When Co₃PtNi₂ intermetallic (space group I4₁/amd) is calculated with PET-OMat-S (machine-learned potential) (remark: without LO-TO splitting), the highest Γ-point phonon frequency is 259 cm⁻¹.
When AlSF (space group P-1) is calculated with r2SCAN+D3(BJ), the theoretical lowest direct band-gap energy E_dir is 4.508 eV.
When Ni₅Cu intermetallic (space group P6̄m2) is calculated with DFT-PBEsol, the vt (polycrystal) is 3.016 km/s and the θD from elastic constants is 459.0 K.
When Cd3Be5S4Se4 (space group P3m1) (at 8 GPa) is calculated with r2SCAN+D4, the theoretical lowest direct band-gap energy E_dir is 1.009 eV.
When LiVTe₂ (lithium vanadium telluride) (space group P3m1) is calculated with MGGAC, the average DOS within approximately ±0.4 eV of the Fermi level is 0.534 states/eV per atom.
We ran PET-OMat-S (machine-learned potential) on Pd₆CuAu intermetallic (space group P2/m) and found that its E_f is -0.05 eV/atom.
When yttrium trihydride (YH₃) (space group Pmmn) is calculated with SevenNet-l3i5 (machine-learned potential), the V/N is 8.9 Å³/atom. Measurements on YH3 (P-3c1) find a volume of 9.57 Å³/atom (diffraction).
We ran DFT-HSE06 on Pt5Mn (space group P4/mmm) (remark: not the ground state) and found that its bulk modulus B0 is 228 GPa.
When Xe (space group P63/mmc) is calculated with PET-OMAD-S+D3(BJ) (machine-learned potential), the V/N is 55.1 Å³/atom.
When α′-Ag3In (space group Pm-3m) (+1.2% uniaxial strain along [110]) is calculated with DFT-HSE06, the theoretical band gap is 0.00 eV.
We ran DFT-r2SCAN on AlB2-type manganese diboride (space group P6/mmm) (remark: not the ground state) and found that its average DOS within approximately ±0.2 eV of the Fermi level is 0.411 states/eV per atom, its mean carrier speed at the Fermi energy is 3.660 10⁵ m/s, its spin polarization near the Fermi level is 45.79 %, its GH is 111.5 GPa, its Hill Young's modulus EH is 265.3 GPa and its C11 is 464.8 GPa.
We ran SevenNet-l3i5 (machine-learned potential) on ScNi₂Cd intermetallic (space group Fm3̄m) (using the ScPd₂Cd cell parameters) and found that its aggregate compressional wave velocity VP is 3.345 km/s, its vt (polycrystal) is 1.571 km/s and its θD from elastic constants is 201.7 K.
When Ac₂HfN₂S₂ (space group I4/mmm) (uniaxial strain ∥ [001]: +3%, transverse dimensions constant) is calculated with DFT-PBEsol, the hole effective mass mh* harmonically averaged over directions is 0.345 m_0, the E(ε) − E(0) is 8.352 meV per atom and the uniaxial stress (+ tensile, − compressive) is 4.272 GPa.
When CrNi6Bi (space group P4/mmm) is calculated with MACE-MPA-0 (machine-learned potential), the GH is 67.27 GPa, the Hill Young's modulus EH is 177.8 GPa, the C11 is 269.8 GPa, the C12 is 127.2 GPa, the C13 is 124.5 GPa and the C33 is 215.3 GPa.
When TiCoNiCu (space group Pmmm) is calculated with EAM (force field) (remark: doubtful: it relaxed to a cell whose proportions differ from the given one's by over 8%), the GH is 45.35 GPa, the Hill Young's modulus EH is 121.1 GPa, the polycrystalline Poisson's ratio ν (Hill average) is 0.335, the aggregate compressional wave velocity VP is 4.931 km/s, the vt (polycrystal) is 2.454 km/s and the θD from elastic constants is 352.1 K.
We ran PBEsol+DMFT on Fe4Ir (space group I4/m) and found that its largest local d moment surviving at long times in the paramagnet is 1.975 μ_B and its maximum instantaneous local moment of a d shell is 2.445 μ_B.
We ran HSE06+D3(BJ) on TaSn₂Pt₂Se₁₀ (tantalum tin platinum selenide) (space group P3̄m1) (uniaxial strain ε = +0.8% along [11̄00]) and found that its average DOS within approximately ±0.4 eV of the Fermi level is 0.154 states/eV per atom, its E(ε) − E(0) is 0.525 meV per atom and its uniaxial stress (+ tensile, − compressive) is 0.965 GPa.
We ran r2SCAN+D4 on C₂₀F₁₈ (space group C2) and found that its wavenumber of the lowest-lying optical phonon at the Brillouin zone centre (negative if imaginary) is 30.18 cm⁻¹, its average high-frequency dielectric constant is 2.532 and its static refractive index n(0) averaged over directions is 1.591.
We ran HLE16 on TeAsI (space group P2₁/m) and found that its hole effective mass mh* harmonically averaged over directions is 1.675 m_0.
When NaIn₂TiCl₆ (sodium indium titanium chloride) (space group R3̄) is calculated with DFT-r2SCAN, the theoretical band gap is 0.00 eV.
We ran HSEsol on BaPd2Si2 (space group P4/nmm) and found that its V/N is 19.8 Å³/atom.
We ran DFT-r2SCAN on Ta3Nb4Co6 (space group R-3m) (+1.5% biaxial strain in the (0001) plane) and found that its theoretical band gap is 0.00 eV.
When CsKPdSi2 (space group P-6m2) is calculated with DFT-PBEsol, the wavenumber of the lowest-lying optical phonon at the Brillouin zone centre (negative if imaginary) is 25.05 cm⁻¹.
We ran optPBE-vdW on La12NiAuIn4 (space group P-62m) and found that its average DOS within approximately ±0.4 eV of the Fermi level is 1.309 states/eV per atom.